crystal & symmetry & case & measured & functional & remark & maximum zone-center phonon frequency (no LO-TO splitting) [cm⁻¹] \\
\hline
TiIrNiGe & I-4m2 & - & - & r²SCAN & without LO-TO splitting & 285 \\
Sc$_4$Au$_3$ & R-3m & - & - & SevenNet-l3i5 (machine-learned potential) & without LO-TO splitting & 221 \\
La$_2$AlCd & P4/mmm & cell parameters taken from La$_2$InCd & - & HSE06 & without LO-TO splitting & 188 \\
kesterite Cu2ZnSnSe4 & I-4 & - & highest zone-centre phonon 236 cm⁻¹ (powder, Raman) & PBEsol & without LO-TO splitting & 222 \\
VPt2S6 & C2/m & on the lattice of SnPt2S6 & - & r²SCAN+D3(BJ) & doubtful: the run may have ended in a false, metastable or unconverged electronic or spin state; without LO-TO splitting & 340 \\
MgY$_4$Se$_7$ & Cm & - & - & MACE-MPA-0 (machine-learned potential) & without LO-TO splitting & 227 \\
NbRu$_3$Si$_4$ & R3 & - & - & PBEsol & without LO-TO splitting & 438 \\
Al$_3$BN$_4$ & P-43m & under 3 GPa & - & r²SCAN & without LO-TO splitting & 796 \\
ordered Ga$_{0.5}$Al$_{0.5}$As$_{0.25}$Sb$_{0.75}$ & P3m1 & +2% (11-20) biaxial strain & - & PBEsol & without LO-TO splitting & 314 \\
SnPb5S6 & P-31m & - & - & LDA & without LO-TO splitting & 236 \\
AgCuIn$_2$Se$_4$ & I-4 & sheared by +4.5% between the [001] and [100] axes & - & optPBE-vdW & without LO-TO splitting & 196 \\
PtAu$_2$Cu & Cmmm & - & - & HSE06 & without LO-TO splitting & 192 \\
Al$_2$S$_2$Se & Imm2 & - & - & r²SCAN & without LO-TO splitting & 447 \\
IrN2 & P21/c & -1.2% uniaxial strain along [010] & - & SevenNet-l3i5 (machine-learned potential) & without LO-TO splitting & 819 \\
CuSnF$_6$ & P-1 & - & - & HSE06 & without LO-TO splitting & 636 \\
InB$_3$N$_4$ & P-4m2 & - & - & r²SCAN & without LO-TO splitting & 1103 \\
CTe$_2$ & Pa-3 & - & - & LDA & without LO-TO splitting & 1092 \\
Y$_3$Al$_4$Ge$_2$ & P-62m & - & - & SevenNet-l3i5 (machine-learned potential) & without LO-TO splitting & 315 \\
HfSn$_2$O$_6$ & P-31m & +1.2% axial strain in the [0001] direction & - & LDA & without LO-TO splitting & 720 \\
K$_3$TaSeTe$_3$ & R3m & +2.4% axial strain in the [1-100] direction & - & HSE06 & without LO-TO splitting & 285 \\
ZnAl2SeTe3 & P1 & - & - & PET-MAD-S 1.6+D3(BJ) (machine-learned potential) & without LO-TO splitting & 350 \\
Zr3Ti2Zn & P4/mmm & - & - & BEEF-vdW & without LO-TO splitting & 220 \\
Al$_3$N$_2$As & I-4m2 & cell parameters taken from Al$_3$N$_2$P & - & HISS & without LO-TO splitting & 711 \\
V$_4$InC$_2$As & P-6m2 & - & - & PBEsol & without LO-TO splitting & 680 \\